We ran MACE-MPA-0 (machine-learned potential) on CaSc2HfO6 (R-3) (remark: without LO-TO splitting) and found that its top optical phonon is 608 cm-1.

When MoAg8 (I4/mmm, tetragonal) is calculated with r²SCAN (remark: without LO-TO splitting), the top optical phonon is 163 cm-1.

When Ta2In (I4/mmm, tetragonal) (keeping the V2In lattice) is calculated with HSE (remark: without LO-TO splitting), the top optical phonon is 234 cm-1.

When BiAlF6 (R-3, rhombohedral) (at 16 GPa) is calculated with PET-MAD-S 1.6 (machine-learned potential) (remark: without LO-TO splitting), the top optical phonon is 665 cm-1.

When TiNbRu4Al2 (P4/mmm, tetragonal) is calculated with PET-OMAD-S (machine-learned potential) (remark: without LO-TO splitting), the top optical phonon is 367 cm-1.

We ran HSE on VWIrAu (Pmmm, orthorhombic) (remark: without LO-TO splitting) and found that its top optical phonon is 238 cm-1.

When BeHg3TeS3 (R3m, rhombohedral) is calculated with GAM (remark: doubtful: this method may have relaxed the cell to another structure than the given one; without LO-TO splitting), the top optical phonon is 537 cm-1.

When ordered AlP0.8As0.2 (I-4, tetragonal) is calculated with PET-OMat-S (machine-learned potential) (remark: without LO-TO splitting), the top optical phonon is 423 cm-1.

When BaRh2Sn (R-3m) (-0.75% uniaxial strain along [0001]) is calculated with HSE (remark: without LO-TO splitting), the top optical phonon is 206 cm-1.

When Y2AlInO6 (Cm, monoclinic) (biaxially strained by -3% in the (100) plane) is calculated with r²SCAN (remark: without LO-TO splitting), the top optical phonon is 789 cm-1.

We ran PET-OMat-S (machine-learned potential) on MgZn4Se3Te2 (R3m, rhombohedral) (biaxially strained by -2% in the (0001) plane) (remark: without LO-TO splitting) and found that its top optical phonon is 316 cm-1.

We ran r²SCAN on cubic BaZrO3 (Pm-3m, cubic) (sheared by +1.5% between the [110] and [001] axes) (remark: without LO-TO splitting) and found that its top optical phonon is 500 cm-1. When unstrained BaZrO3 (cubic perovskite, Pm-3m) is measured, the highest zone-centre phonon is 516 cm⁻¹ (single crystal, infrared reflectivity with Kramers-Kronig analysis).

We ran HSE06+D3(BJ) on SOF2 (P1) (remark: without LO-TO splitting) and found that its top optical phonon is 1335 cm-1.

We ran MACE-MPA-0 (machine-learned potential) on Ta2Si (I4/mcm, tetragonal) (+2.4% uniaxial strain parallel to [100]) (remark: without LO-TO splitting) and found that its top optical phonon is 368 cm-1.

We ran HSE on rocksalt InN (Fm-3m, cubic) (+0.5% uniaxial strain parallel to [111]) (remark: without LO-TO splitting) and found that its top optical phonon is 277 cm-1. Experimentally, InN (F-43m) has a highest zone-centre phonon of 457 cm⁻¹ (film, Raman scattering).

When VRh2Ir (Ama2, orthorhombic) is calculated with GGA-PBEsol (remark: without LO-TO splitting), the top optical phonon is 262 cm-1.